With HSE06@PBE, we obtain for orthorhombic Al12P10SbAs (Amm2, No. 38) a theoretical band gap of 1.6 eV.

Calculations on SnGe2C3 (Imm2) with r²SCAN yield a theoretical band gap of 1.6 eV.

With HSE06@PBE, we obtain for the (11-20) surface of NaNCO (R3m) (3.5 Å film) a theoretical band gap of 6.2 eV.

Calculations on a 2D slab of monoclinic ordered WS1.5Se0.5 (P2/m, No. 10) (4 layers) with PBE0@PBE yield a theoretical band gap of 2.2 eV.

With LDA, we obtain for 4H-carborundum a theoretical band gap of 2.2 eV. When it is measured, the band gap is 3.2 eV (4H, 298 K).

With PBE, we obtain for rhombohedral NiCu4(10-11) surface (R-3m, No. 166) (6.5 Å film) a theoretical band gap of 0.0 eV. In experiments on bulk Cu0.8Ni0.2 (alloy), the band gap is 0 eV (metallic, no gap).

Calculations on the (001) surface of θ-Al2O3 (C2/m) (11.0 Å film) with PBE yield a theoretical band gap of 2.8 eV. When bulk Al2O3 (θ, C2/m) is measured, the band gap is 7.4 eV.

With revPBE, we obtain for cubic strontium tin oxide a theoretical band gap of 0.9 eV. As measured, SrSnO3 (orthorhombic perovskite, Pnma) has a band gap of 4.27 eV (indirect).

Calculations on the (001) surface of diamond cubic Si (Fd-3m) (4.1 Å film, hydrogen-capped) with SCAN yield a theoretical band gap of 2.5 eV. Experimentally, bulk Si (cubic, Fd-3m) has a band gap of 1.12 eV (298 K).

With HSE06@PBE, we obtain for layered hexagonal aluminium nitride(0001) surface (12.6 Å film) a theoretical band gap of 4.5 eV. In the lab, bulk AlN (wurtzite, P63mc) shows a band gap of 6.0 eV (300 K).

With HSE06@PBE, we obtain for monoclinic Sn4HfGe3N8 (Pm, No. 6) a theoretical band gap of 1.4 eV.

Calculations on the (010) surface of Al2Se3 (Cc) (6.7 Å film) with PBE0@PBE yield a theoretical band gap of 3.7 eV. Experiment gives bulk Al2Se3 (Cc) a band gap of 3.1 eV.

With revPBE, we obtain for L12 Fe3Pd a theoretical band gap of 0.0 eV.

Calculations on a sheet of B2O3 (R-3c) (1 layer) with r²SCAN+rVV10 yield a theoretical band gap of 6.3 eV. In the lab, bulk B2O3 (α, hexagonal, P3121) shows a band gap of 9.0 eV.

Calculations on a (10-10)-oriented surface of nickeline (nickel monoarsenide) (P63/mmc, No. 194) (9.4 Å film) with PBEsol yield a theoretical band gap of 0.0 eV. Experimentally, bulk NiAs (niccolite, P63/mmc) has a band gap of 0 eV (metallic, no gap).

Calculations on epsilon-iron monosilicide(001) surface (P213, No. 198) (8.8 Å film) with HSE06 yield a theoretical band gap of 0.0 eV. As measured, bulk FeSi (cubic, P213) has a band gap of 0.06 eV (approximate, below 100 K; gap closes at higher temperature).

Calculations on the (110) surface of cubic CsO4Cl (F-43m) (11.4 Å film) with PBE0@PBE (remark: doubtful: the cells may differ in a second way, such as a distortion that only some of them made, so their differences needn't come from the stated change) yield a theoretical band gap of 7.5 eV.

With HSE06@PBE, we obtain for rhombohedral PbSnI6 (R3, No. 146) a theoretical band gap of 1.3 eV.

Calculations on trigonal Ge2SiC (P3m1, No. 156) with PBEsol yield a theoretical band gap of 0.0 eV.

With PBEsol+D3(BJ), we obtain for monoclinic ordered SnS1.5Se0.5 (Pm, No. 6) a theoretical band gap of 0.6 eV.

With PBEsol, we obtain for the (010) surface of Al6As2PSb3 (Cm) (6.2 Å film) a theoretical band gap of 0.0 eV.

Calculations on the (100) surface of LaIrSi3 (I4mm) (6.4 Å film) with r²SCAN yield a theoretical band gap of 0.0 eV. Measurements on bulk LaIrSi3 (I4mm) find a band gap of 0 eV (a metal, no gap).

Calculations on matlockite-type SrFCl(100) surface (8.3 Å film) with PBE yield a theoretical band gap of 5.1 eV.

With LDA (VWN), we obtain for the (100) surface of bct Sn (I4/mmm) (7.9 Å film) a theoretical band gap of 0.0 eV. In the lab, bulk Sn (α (gray tin), Fd-3m) shows a band gap of 0.0 eV (zero-gap).